{"compound": "V2NbTa2C5(001)", "space_group": "Immm, No. 71", "system": "7.7 Å film", "method": "revPBE", "work function φ [eV]": 3.7}
{"compound": "ordered W0.5Mo0.5Si2(010)", "space_group": "Cmmm, No. 65", "system": "3.9 Å film", "method": "AM05", "work function φ [eV]": 4.4}
{"compound": "ZrTiSi4", "space_group": "F222", "system": "(110) surface, 6.4 Å film", "method": "optB88-vdW", "work function φ [eV]": 4.2}
{"compound": "PdNiGe(001)", "space_group": "P4/nmm, No. 129", "system": "18.6 Å film", "method": "r²SCAN", "work function φ [eV]": 4.4}
{"compound": "Ti3NbN4(11-20)", "space_group": "R-3m, No. 166", "system": "6.0 Å film", "method": "WC", "work function φ [eV]": 3.1}
{"compound": "IrCo2Pt(100)", "space_group": "I-4m2, No. 119", "system": "3.7 Å film", "method": "PBEsol", "work function φ [eV]": 5.2}
{"compound": "Ti3CN2(10-10)", "space_group": "P-3m1, No. 164", "system": "7.9 Å film", "method": "PBE", "work function φ [eV]": 3.9}
{"compound": "ordered Hf0.5Zr0.5N(11-20)", "space_group": "P-6m2, No. 187", "system": "7.9 Å film", "method": "revPBE", "work function φ [eV]": 3.1}
{"compound": "ordered PtGe0.5Si0.5(100)", "space_group": "Pmn21, No. 31", "system": "3.7 Å film", "method": "PBE", "work function φ [eV]": 4.8}
{"compound": "GeSb2Te4 (GST124)", "space_group": "R-3m, No. 166", "system": "(10-11) face, 11.0 Å film", "method": "PBEsol", "work function φ [eV]": 4.8}
{"compound": "Pb3Si2C(100)", "space_group": "I-4m2, No. 119", "system": "6.2 Å film", "method": "LDA", "work function φ [eV]": 4.2}
{"compound": "BiSc3Se2Te3S", "system": "neutral Sc vacancy (next to 3 Se and 3 Te) in a sheet, 20-atom cell", "method": "HSE06", "remark": "doubtful", "work function φ [eV]": 6.3}
{"compound": "GaSb (gallium antimonide)", "space_group": "I-4m2, No. 119", "system": "(100) face, 16.3 Å film", "measured": "GaSb (F-43m): work function = 4 eV (single crystal, (100) face, p-type)", "method": "PBEsol", "work function φ [eV]": 4.3}
{"compound": "ordered Sr0.5Ca0.5Ni2As2(010)", "space_group": "C2/m, No. 12", "system": "6.1 Å film", "method": "PBEsol", "work function φ [eV]": 3.9}
{"compound": "LiCoAs(001)", "space_group": "P4/nmm, No. 129", "system": "18.2 Å film", "method": "PBE", "work function φ [eV]": 2.9}
{"compound": "Bi5SbTe9", "system": "neutral Bi-on-Te antisite (site 7 of 9) in a sheet, 30-atom cell", "method": "rev-vdW-DF2", "remark": "doubtful", "work function φ [eV]": 5.4}
{"compound": "ordered Hf0.5Zr0.5VS1.5Se2.5", "system": "2D sheet", "method": "LDA", "remark": "doubtful", "work function φ [eV]": 5.6}
{"compound": "2H-tantalum disulfide", "space_group": "P63/mmc, No. 194", "system": "2D sheet, 1 layer", "measured": "TaS2 (P63/mmc): work function = 5.6 eV", "method": "LDA", "work function φ [eV]": 6.2}
{"compound": "body-centered cubic tungsten(110)", "system": "4.5 Å film", "measured": "work function = 5.25 eV (bcc, single crystal, (110) face, field emission retarding potential)", "method": "PBEsol", "work function φ [eV]": 4.6}
{"compound": "body-centered cubic molybdenum(110)", "system": "17.9 Å film", "measured": "work function = 4.95 eV ((110) face)", "method": "r²SCAN+rVV10", "work function φ [eV]": 4.7}
{"compound": "ZrTeSe", "system": "sheet", "method": "r²SCAN+rVV10", "work function φ [eV]": 5.1}
{"compound": "TiTaSi4(110)", "space_group": "F222, No. 22", "system": "4.1 Å film", "method": "r²SCAN", "work function φ [eV]": 3.8}
{"compound": "CuS2", "space_group": "Pa-3", "system": "(001) surface, 5.7 Å film", "method": "r²SCAN+rVV10", "work function φ [eV]": 5.5}
{"compound": "PtSSe", "system": "Cl dopant on a S site in a sheet, 1 in 12", "method": "PBEsol", "remark": "doubtful", "work function φ [eV]": 5.0}
{"compound": "Fe2InSb(100)", "space_group": "P21, No. 4", "system": "5.0 Å film", "method": "PBEsol", "work function φ [eV]": 4.3}
{"compound": "TiSnSe4", "space_group": "P2/m, No. 10", "system": "2D sheet, 2 layers", "method": "LDA", "work function φ [eV]": 6.0}
{"compound": "LaZrBr2", "space_group": "R3m", "system": "sheet, 3 layers", "method": "PBE+D3(BJ)", "remark": "doubtful", "work function φ [eV]": 4.2}
{"compound": "TaCo2Ag(110)", "space_group": "Fm-3m, No. 225", "system": "4.3 Å film", "method": "PBE", "work function φ [eV]": 4.6}
{"compound": "ScCd3", "space_group": "P63/mmc", "system": "(0001) surface, 4.9 Å film", "method": "PBE", "work function φ [eV]": 4.0}
{"compound": "Al2NP(11-20)", "space_group": "R-3m, No. 166", "system": "7.8 Å film", "method": "PBEsol", "work function φ [eV]": 4.7}
{"compound": "VW3Ge2Si6(100)", "space_group": "C2/m, No. 12", "system": "7.9 Å film", "method": "PBE", "work function φ [eV]": 4.5}
{"compound": "Al3Sn(100)", "space_group": "I4/mmm, No. 139", "system": "6.4 Å film", "method": "PBEsol", "work function φ [eV]": 4.3}